Calculated properties

Crystal, Space group, Case, Functional, Remark, Ionisation energy [eV], measured
ZrMgSb2, P-3m1, "(10-10) surface, 7.1 Å film", r2SCAN, -, 4.75, -
CdLiCsO2, P-1, "(010) surface, 5.6 Å film", PBEsol, -, 3.78, -
NbCuK2Se4, Fddd, "(010) surface, 13.4 Å film", HISS, -, 5.48, -
Al2Se5, C2/m, "2D form, 1 layer", LDA, -, 5.60, -
PtZrSSe3, Cm, "2D form, 2 layers", rVV10, doubtful, 5.34, -
BiGaSe3, P21/m, "(001) surface, 20.0 Å film", r2SCAN, -, 4.59, -
AgAlO2, -, "(100) film, about 11 Å thick, with Na for the outermost Ag", PBEsol, -, 4.94, -
Te2As2S, P-1, "sheet, 2 layers", LDA, -, 5.39, -
ZnSnS2, Cm, "2D form, 1 layer", MS-PBEl, doubtful, 5.89, -
HgMgI2, R-3m, "(11-20) surface, 6.1 Å film", optPBE-vdW, -, 6.04, -
SnSrF6, Fm-3m, "(001) surface, 13.1 Å film", LDA, -, 9.24, -
ScAcTeO6, P312, "(11-20) surface, 5.4 Å film", EV93, -, 6.15, -
CsZnAs, C2/m, "(010) surface, 4.2 Å film", LDA+U, -, 3.26, -
IrCuS2, P2/m, "(100) surface, 11.8 Å film", HSE06, -, 4.31, -
Hf2Se3Te, Pm, "2D form, 2 layers", r²SCAN+D3(BJ), doubtful, 5.22, -
Ag2MgTeSe4, Imma, "(110) surface, 5.6 Å film", BLYP, -, 4.64, -
MgZn2Se3, I-4m2, "(100) surface, 10.1 Å film", LDA, -, 6.01, -
Zn2SrP2, I4/mmm, "(101) surface, 11.2 Å film", PBEsol+U, -, 4.79, "Zn2SrP2 (P-3m1): ionisation energy = 5 eV (powder, photoelectron yield spectroscopy)"
LaCaAsSe, R3m, "(11-20) surface, 10.7 Å film", BEEF-vdW, -, 4.01, -
CuYO3, Pbcm, "(010) surface, 6.1 Å film", r²SCAN+rVV10, -, 5.64, -
HfP2O6F2, P-3m1, "sheet, 1 layer", HSE06+D3, -, 9.23, -
Cu2HgGeS3Te, Cm, "(010) surface, 7.9 Å film", r²SCAN+SOC, -, 5.59, -
Bi2SSe2, -, "neutral Se vacancy (3-fold site) in a sheet, 35-atom cell", WC, doubtful, 5.66, -
Mg2CoBr6, P-31m, "sheet, 2 layers", BEEF-vdW, -, 6.67, -
GdVO4, I41/amd, "(100) surface, 7.2 Å film", r2SCAN, -, 7.55, -
SnCdK2S4, I-42m, "(001) surface, 13.4 Å film", HSE12s, -, 6.47, -
wolframite-type NbGaO4, -, "(001) surface, 7.4 Å film", HISS+SOC, -, 8.47, -
Sn5SSe4, C2/m, "(100) surface, 6.0 Å film", HSE12, -, 5.24, -
MgTi3O6, R-3, "(11-20) surface, 7.7 Å film", PBEsol, -, 4.08, -
CoSb2-type RhP2, -, "(100) surface, 10.6 Å film", r2SCAN, -, 5.38, -
PuBr3-type NdBr3, -, "2D form, 1 layer", rVV10+SOC, -, 6.67, -
CuScOS, R-3m, "(11-20) surface, 9.0 Å film", PBEsol, -, 4.73, -